Calculated properties

We ran LDA on substitutional arsenic on the phosphorus site (site 2 of 2) in CsZnBP2O8 (P-1) (1 in 4) and found that its length of lattice vector a is 7.511 angstrom, its lattice constant b is 7.662 angstrom, its cell length c is 7.910 angstrom, its mean distance between the dopant and its 4 nearest neighbours is 1.701 angstrom and its change in average atomic volume is 1.917 %.

We ran PBEsol on wilkmanite (Ni3Se4) and found that its length of lattice vector a is 11.69 angstrom, its lattice constant b is 3.634 angstrom, its cell length c is 6.120 angstrom, its calculated density is 7.309 g cm⁻³, its avg. NN distance r_NN is 2.390 angstrom and its lattice parameter β (conventional cell) is 120.7 °. Measurements on it find a = 12.15 Å (powder, diffraction, on the paper's own axes) and a density of 6.88 g/cm³ (wilkmanite).

We ran LDA on a (10-10) film of CdO (about 12 Å thick) and found that its length of lattice vector a is 3.585 angstrom, its lattice constant b is 5.561 angstrom, its avg. NN distance r_NN is 2.111 angstrom and its out-of-plane distance between the outermost atoms is 10.38 angstrom.

When substitutional phosphorus on the silicon site (next to 1 C) in GeSi3C3Sn (P3m1) (1 in 12) is calculated with PBE, the length of lattice vector a is 3.390 angstrom, the cell length c is 11.48 angstrom, the mean nearest-neighbor distance d_NN of the dopant site is 1.828 angstrom and the change in average atomic volume is -0.017 %.

We ran PBE on a sheet of Bi3SbTe6 and found that its length of lattice vector a is 4.388 angstrom, its lattice constant b is 7.607 angstrom and its out-of-plane distance between the outermost atoms is 7.552 angstrom.

When substitutional gallium on the aluminum site in W3AlC2 (P63/mmc) (25% Ga) is calculated with LDA, the length of lattice vector a is 3.035 angstrom, the cell length c is 18.29 angstrom, the mean distance between the dopant and its 12 nearest neighbours is 2.892 angstrom and the change in average atomic volume is -0.233 %.

When Bi4TeSe2 (C2/m) is calculated with PBE+D3(BJ), the length of lattice vector a is 7.514 angstrom, the lattice constant b is 4.340 angstrom, the cell length c is 13.60 angstrom, the calculated density is 8.550 g cm⁻³, the avg. NN distance r_NN is 2.993 angstrom and the average distance between Te and its 3 nearest neighbours is 3.228 angstrom.

When L12 MnNi3 is calculated with PBEsol, the length of lattice vector a is 3.509 angstrom, the calculated density is 8.880 g cm⁻³, the avg. NN distance r_NN is 2.481 angstrom and the minimum interatomic distance is 2.481 angstrom. As measured, MnNi3 (Pm-3m) has a = 3.58 Å (cP4).